Formula	Space group	System	Theory	Remark	Result	experiment
SiC	No. 25	-1.2% (010) biaxial strain	PBE	-	DOS within ~0.2 eV of E<sub>F</sub> 0.150 states/eV per atom; mean in-plane normal stress in the tension-positive convention -4.928 GPa	-
SrMnCoAs<sub>2</sub>	No. 119	+1.6% equibiaxial strain in (001), other strain components zero	RPBE	doubtful	DOS within ~0.2 eV of E<sub>F</sub> 0.725 states/eV per atom; spin polarisation of the electronic states near the Fermi level -26.46 %; maximum local spin moment 2.069 Bohr magnetons	-
ZrTaSi2	Pmm2	-	r2SCAN+rVV10	-	DOS within ~0.2 eV of E<sub>F</sub> 0.487 states/eV per atom; average v<sub>F</sub> 6.054 10⁵ m/s	-
Pr<sub>2</sub>AuO<sub>4</sub>	No. 139	with the lattice vectors of La<sub>2</sub>AuO<sub>4</sub>	PBEsol	-	DOS within ~0.2 eV of E<sub>F</sub> 2.120 states/eV per atom; spin polarisation of the electronic states near the Fermi level 97.36 %; maximum local spin moment 1.842 Bohr magnetons	-
WReSe4	P-6m2	-	r2SCAN	-	DOS within ~0.2 eV of E<sub>F</sub> 0.612 states/eV per atom	-
MoCoNi<sub>2</sub>	No. 216	-	PBEsol	-	DOS within ~0.2 eV of E<sub>F</sub> 1.140 states/eV per atom; average v<sub>F</sub> 1.877 10⁵ m/s; spin polarisation of the electronic states near the Fermi level 14.86 %; maximum local spin moment 0.425 Bohr magnetons	-
Ag	No. 225	-	PBEsol	-	DOS within ~0.2 eV of E<sub>F</sub> 0.263 states/eV per atom; average v<sub>F</sub> 14.19 10⁵ m/s; G<sub>VRH</sub> 35.40 GPa; VRH Young's modulus 96.59 GPa; elastic stiffness coefficient c<sub>11</sub> 143.9 GPa; elastic stiffness coefficient c<sub>12</sub> 106.2 GPa	shear modulus 29.5 GPa, Young's modulus 76 GPa (fcc, annealed), C11 124 GPa (fcc, 298 K), C12 93.4 GPa (fcc, 298 K)
Fe<sub>3</sub>NiB<sub>2</sub>	No. 42	-	r2SCAN	-	DOS within ~0.2 eV of E<sub>F</sub> 0.416 states/eV per atom; spin polarisation of the electronic states near the Fermi level -31.85 %; maximum local spin moment 2.397 Bohr magnetons	-
CrTiN<sub>2</sub>	No. 123	-	r2SCAN	-	DOS within ~0.2 eV of E<sub>F</sub> 0.308 states/eV per atom; average v<sub>F</sub> 5.968 10⁵ m/s; spin polarisation of the electronic states near the Fermi level -17.02 %; maximum local spin moment 2.670 Bohr magnetons	-
Ni2In-type Mn<sub>2</sub>Sn	No. 194	uniaxial strain ε = -0.5% along [1-100]	PBE	-	DOS within ~0.2 eV of E<sub>F</sub> 0.627 states/eV per atom; spin polarisation of the electronic states near the Fermi level -5.57 %; maximum local spin moment 3.023 Bohr magnetons; E<sub>strain</sub> 0.158 meV atom⁻¹; uniaxial normal stress (compression negative) -0.659 GPa	-
δ-AuSn	-	uniaxial strain ε = +2% along [1-100]	PW91	-	DOS within ~0.2 eV of E<sub>F</sub> 0.334 states/eV per atom; average v<sub>F</sub> 11.21 10⁵ m/s	-
Ru<sub>3</sub>Co	No. 25	with the lattice vectors of Ru<sub>3</sub>Rh	WC	-	DOS within ~0.2 eV of E<sub>F</sub> 1.098 states/eV per atom; average v<sub>F</sub> 3.655 10⁵ m/s; spin polarisation of the electronic states near the Fermi level -0.04 %; maximum local spin moment 0.714 Bohr magnetons	-
MoNbS4	P-6m2	-1.2% biaxial strain in the (0001) plane	LDA	-	DOS within ~0.2 eV of E<sub>F</sub> 0.413 states/eV per atom; E<sub>strain</sub> 4.637 meV atom⁻¹; mean in-plane normal stress in the tension-positive convention -3.435 GPa	-
Si2CGe	P-4m2	+2% biaxial strain in the (001) plane	PBE	-	DOS within ~0.2 eV of E<sub>F</sub> 0.140 states/eV per atom; E<sub>strain</sub> 5.396 meV atom⁻¹; mean in-plane normal stress in the tension-positive convention 3.031 GPa	-
D022 NbPd<sub>3</sub>	No. 139	+0.8% (100) biaxial strain	r2SCAN	-	DOS within ~0.2 eV of E<sub>F</sub> 0.454 states/eV per atom; average v<sub>F</sub> 4.752 10⁵ m/s; E<sub>strain</sub> 1.348 meV atom⁻¹; mean in-plane normal stress in the tension-positive convention 1.786 GPa	-
TaTiSi<sub>2</sub>	No. 65	-	BLYP	doubtful	DOS within ~0.2 eV of E<sub>F</sub> 0.587 states/eV per atom	-